Crystal & Symmetry & Case & Functional & Remark & Result & experiment \\
\hline
WSnO$_{5}$ & C2 & under uniaxial strain of +2% in the [010] direction & optPBE-vdW & - & effective mass of electrons 1.32 m0 & - \\
Cs2Rb2KCuSb2 & R-3m & - & PBEsol & - & compression modulus 15 GPa & - \\
MoW$_{4}$Ta$_{5}$ & P4/mmm & - & r²SCAN & - & elastic tensor component C$_{33}$ 363.6 GPa; elastic tensor component C$_{44}$ 56.79 GPa; isotropic Poisson ratio (VRH) 0.378; v$_{L}$ (polycrystal) 4.469 km/s; polycrystalline transverse sound velocity 1.978 km/s; Debye temperature Θ$_{D}$ from the average sound velocity 259.8 K & - \\
TaPt$_{2}$S$_{6}$ & C2/m & - & HSE06 & - & N(E) within ~0.2 eV of E$_{F}$ 0.385 states/eV per atom & - \\
BaAl2HfO6 & I-42m & - & HSE06@PBE & - & calculated band gap 5.1 eV & - \\
Sn2Si7C & R3m & - & r²SCAN & - & ΔH$_{f}$ 0.2 eV per atom & - \\
Sn$_{2}$TiS$_{3}$Se$_{3}$ & R3 & under uniaxial strain of -2% in the [11-20] direction & r2SCAN+D3(BJ) & - & volume 24 Å³/atom & - \\
Sn$_{3}$Ge$_{12}$Pb & P3m1 & under uniaxial strain of +0.5% in the [11-20] direction & WC & - & calculated band gap 0.0 eV & - \\
B$_{6}$Sb & R-3m & - & PBEsol & - & Debye temperature Θ$_{D}$ from the average sound velocity 848.9 K & - \\
BiO2 & C2/c & - & evGW0@r2SCAN & - & calculated band gap 2.5 eV & optical gap = 2.0 eV (at an unstated temperature) \\
V$_{3}$SrO$_{8}$ & P2$_{1}$/m & - & HSE06 & - & total magnetic moment per atom 0.1 Bohr magnetons per atom & - \\
InMo$_{3}$Cr$_{2}$V$_{6}$ & Immm & under 6 GPa & HSE06 & - & calculated band gap 0.0 eV & - \\
Cr$_{4}$V$_{2}$C$_{3}$N$_{3}$ & P3m1 & - & PBEsol+DMFT & - & largest long-lived d-shell local moment in the paramagnetic state 0.217 Bohr magnetons; largest unscreened (instantaneous) d-shell local moment 1.875 Bohr magnetons; quasiparticle mass enhancement factor m*/m$_{b}$ 1.239 & - \\
Ge$_{4}$SiC$_{3}$ & Pmm2 & under 2 GPa & evGW0@r2SCAN & - & calculated band gap 0.3 eV & - \\
orpiment (As$_{2}$S$_{3}$) & - & - & r2SCAN+D3(BJ) & - & volume 24 Å³/atom & volume = 23.14 Å³/atom (diffraction) \\
LaPtSn2 & P21/m & - & PBEsol & - & a 4.561 angstrom; lattice parameter b 4.566 angstrom; c 9.670 angstrom; ρ$_{calc}$ 9.639 g/cc; mean nearest-neighbour (NN) spacing 2.793 angstrom; β (conventional cell) 102.1 deg & - \\
BiZn$_{4}$Se$_{2}$Cl & I4/mmm & - & MACE-MPA-0 (machine-learned potential) & - & polycrystalline shear modulus in the Voigt-Reuss-Hill approximation 20.58 GPa; Hill-averaged Young's modulus 54.92 GPa; elastic tensor component C$_{11}$ 91.28 GPa; elastic tensor component C$_{12}$ 34.46 GPa; elastic tensor component C$_{13}$ 40.30 GPa; elastic tensor component C$_{33}$ 84.87 GPa & - \\
Pd$_{4}$PtFe$_{3}$ & Pmmm & - & PBEsol & - & total magnetic moment per atom 1.3 Bohr magnetons per atom & - \\
Al$_{3}$Ni$_{2}$Cr & P4/mmm & biaxially strained by -1% in the (001) plane & r²SCAN & not the ground state & ε$_{⊥}$ (normal to the (001) plane) 1.451 % & - \\
NbOI2 & C2/m & - & HSE06+D3 & - & average distance from the I site to its 2 nearest neighbors 2.819 angstrom & - \\
Zn$_{4}$PbS$_{3}$Se$_{2}$ & I4mm & - & r2SCAN-L & - & N(E) within ~0.2 eV of E$_{F}$ 0.091 states/eV per atom & - \\
Hf5AlRh4 & P4/mmm & at 6 GPa & BEEF-vdW & - & calculated band gap 0.0 eV & - \\
Zn$_{2}$SrBa$_{3}$O$_{6}$ & C2 & - & r²SCAN & - & average distance from the Zn site to its 4 nearest neighbors 2.048 angstrom & - \\
Mo$_{2}$S$_{3}$ & P2$_{1}$/m & under biaxial strain of +2.25% in the (001) plane, other dimensions fixed & r²SCAN & - & total energy per atom referenced to zero strain 11.20 meV/atom; mean biaxial stress (tension positive) 4.772 GPa & - \\